DFT results

orthorhombic ZnSiN2(010) on a cubic GaP(110) substrate was studied in r2SCAN+rVV10, where its work of separation equals 1.36 J m-2, its closest atomic contact across the interface equals 1.83 angstrom and its dipole potential step across the interface equals 0.000944 eV.

Within r2SCAN+rVV10, P-3m1 MgBr2(0001) on F-43m ZnSe(111)A, fit 2 is found to have a work of separation of 0.262 J m-2, a closest atomic contact across the interface of 3.18 angstrom and a dipole potential step across the interface of -0.486 eV.

P2/c ZnWO4(010) on P42/mnm SnO2(100) was studied in r2SCAN+rVV10 with HSE06 band edges, where its valence band offset ΔEv (positive if lower in SnO2) equals 0.0917 eV and its conduction band offset ΔEc (positive if lower in SnO2) equals 1.59 eV.

I41/amd TbAsO4(100) on P-3m1 SrMg2N2(0001) was studied in r2SCAN+rVV10, where its work of separation equals 0.916 J m-2, its closest atomic contact across the interface equals 1.90 angstrom and its dipole potential step across the interface equals 1.77 eV.

orthorhombic SrRuO3(100) on a cubic ZnS(110) substrate, lattice match 2 was studied in r2SCAN+rVV10 (remark: this method failed a lab check: work of separation), where its work of separation equals 1.34 J m-2.

a PtSSe/MoTe2 van der Waals heterostructure was studied in r2SCAN+rVV10, where its binding energy Eb equals 15.9 meV Å⁻², its d_int equals 3.69 angstrom and its interlayer dipole step equals 0.0911 eV.

Within r2SCAN+rVV10 with HSE06 band edges, the body-centered tetragonal In(001)/orthorhombic InGaN2(010) [wurtzite (10-10)] contact (remark: this method failed a lab check: a barrier's change between two metals on one substrate) is found to have a Schottky barrier to the conduction band of 0.0565 eV and a Schottky barrier to the valence band of 1.54 eV.

rhombohedral Al2O3(01-12) on a monoclinic ZnSiO3(100) substrate, lattice match 2 was studied in r2SCAN+rVV10, where its work of separation equals 1.53 J m-2, its closest atomic contact across the interface equals 1.90 angstrom and its dipole potential step across the interface equals 0.598 eV.

In the lab, the interface of GaN with ZrO2 shows a valence band offset of 1 eV (GaN's edge is the higher, film, ZrO2 by atomic layer deposition, XPS) and a conduction band offset of 1.2 eV (ZrO2's edge is the higher, film, ZrO2 by atomic layer deposition, XPS). Within r2SCAN+rVV10 with HSE06 band edges, cubic ZrO2(111) covered by hexagonal GaN(10-10) is found to have a valence band offset ΔEv (positive if lower in ZrO2) of 1.54 eV and a conduction band offset ΔEc (positive if lower in ZrO2) of -0.255 eV.

Within r2SCAN+rVV10 with HSE06 band edges, cubic PbS(100) covered by tetragonal Cs2HgO2(001) is found to have a valence band offset ΔEv (positive if lower in PbS) of 0.240 eV and a conduction band offset ΔEc (positive if lower in PbS) of 3.20 eV.

cubic NaCl(100) on an orthorhombic Sb2Se3(100) substrate was studied in r2SCAN+rVV10, where its work of separation equals 0.202 J m-2, its closest atomic contact across the interface equals 2.96 angstrom and its dipole potential step across the interface equals -0.148 eV.

Within r²SCAN, Zn4SiP4 in P-4m2 is found to have a magnetization M of 0.00 μB/atom.

CoFe2Mn3Ni3 in P4mm was studied in r²SCAN, where its rigidity modulus equals 64 GPa and its Young's modulus equals 168 GPa.

rhombohedral AgScO2(0001) covered by hexagonal WSe2(0001) was studied in r2SCAN+rVV10 with HSE06 band edges, where its valence band offset ΔEv (positive if lower in AgScO2) equals -0.321 eV and its conduction band offset ΔEc (positive if lower in AgScO2) equals -2.43 eV.

F-43m InSb(110) on P-3m1 Sm2O2Se(01-11) was studied in r2SCAN+rVV10, where its work of separation equals 0.342 J m-2, its closest atomic contact across the interface equals 2.29 angstrom and its dipole potential step across the interface equals 0.796 eV.

rhombohedral La4Ti3O12(10-14) covered by monoclinic InGa3N4(010) [wurtzite (11-20)] was studied in r2SCAN+rVV10 with HSE06 band edges, where its valence band offset ΔEv (positive if lower in La4Ti3O12) equals 2.18 eV and its conduction band offset ΔEc (positive if lower in La4Ti3O12) equals -0.124 eV.

cubic ZrC(100) on a cubic CaO(100) substrate was studied in r2SCAN+rVV10, where its closest atomic contact across the interface equals 2.40 angstrom and its dipole potential step across the interface equals 2.15 eV.

Within a Pourbaix diagram (r2SCAN, with tabulated energies of ions and oxides), AlHf6NiSb in P-6 (pH: 10.5) is found to have a Pourbaix decomposition energy at pH 10.5 and 0 V of 4.36 eV atom⁻¹, a dissolved plus gaseous atom fraction on an O- and H-free basis (pH = 10.5, E = 0 V) of 11 % and a V(O-containing solid products)/V(parent) at pH 10.5, E = 0 V of 1.2.

the MgGa2O4(001)–Fe(110) interface was studied in r2SCAN+rVV10, where its metal–substrate distance equals 2.14 angstrom.

Within r2SCAN+rVV10 with HSE06 band edges, trigonal SrSb2O6(10-11) covered by TiO2(101) [I4_1/amd] is found to have a valence band offset ΔEv (positive if lower in SrSb2O6) of 0.833 eV and a conduction band offset ΔEc (positive if lower in SrSb2O6) of -0.429 eV.

TiN(001) on NaTaO3(010) (orthorhombic perovskite structure) was studied in r2SCAN+rVV10, where its metal–substrate distance equals 2.13 angstrom.

orthorhombic KNbO3(100) on a cubic SrZrO3(100) substrate was studied in r2SCAN+rVV10, where its work of separation equals 1.02 J m-2, its closest atomic contact across the interface equals 2.18 angstrom and its dipole potential step across the interface equals -1.45 eV.

Within r²SCAN, Ga4Ti7O20 in C2/m is found to have a magnetization M of 0.00 μB/atom.

Within r2SCAN+rVV10, hexagonal WC(10-11) on a cubic Li3Sb(110) substrate, lattice match 2 (remark: this method failed a lab check: work of separation) is found to have a work of separation of 1.83 J m-2.

Within r2SCAN+rVV10, cubic TaIr3(100) on a zinc-blende AlSb(100) substrate (remark: this method failed a lab check: work of separation) is found to have a work of separation of 3.56 J m-2.

the hexagonal TaB2(10-12)/cubic BP(110) contact was studied in r2SCAN+rVV10 with HSE06 band edges (remark: this method failed a lab check: a barrier's change between two metals on one substrate), where its Schottky barrier to the conduction band equals 1.23 eV and its Schottky barrier to the valence band equals 0.722 eV.

cubic MgAl2O4(100) covered by cubic KMgF3(100) was studied in r2SCAN+rVV10 with HSE06 band edges, where its valence band offset ΔEv (positive if lower in MgAl2O4) equals -1.09 eV and its conduction band offset ΔEc (positive if lower in MgAl2O4) equals 1.43 eV.

tetragonal AgAuF4(100) covered by cubic RbF(100) was studied in r2SCAN+rVV10 with HSE06 band edges, where its valence band offset ΔEv (positive if lower in AgAuF4) equals -1.62 eV and its conduction band offset ΔEc (positive if lower in AgAuF4) equals 3.82 eV.

Within r²SCAN, ClN3Ta2 in C2/m is found to have a ΔEf of -1.25 eV atom⁻¹.

Within r2SCAN+rVV10 with HSE06 band edges, the orthorhombic Ag3Sn(100)/zircon-type GdVO4(110) contact (remark: this method failed a lab check: a barrier's change between two metals on one substrate; 4f levels left out) is found to have a Schottky barrier to the conduction band of 0.447 eV and a Schottky barrier to the valence band of 4.01 eV.

Within r2SCAN+rVV10 with HSE06 band edges, I4/mmm WSi2(001) on Fm-3m MgO(100), fit 2 (remark: this method failed a lab check: a barrier's change between two metals on one substrate) is found to have a Schottky barrier to the conduction band of 3.57 eV and a Schottky barrier to the valence band of 3.12 eV.

Pd4InSn in Pmc21 was studied in r²SCAN, where its calculated density equals 10.96 g/cm³, its energy relative to competing phases equals -12 meV/atom, its energy of cohesion equals 4.24 eV atom⁻¹ and its density of states at the Fermi energy equals 0.24 per eV per atom.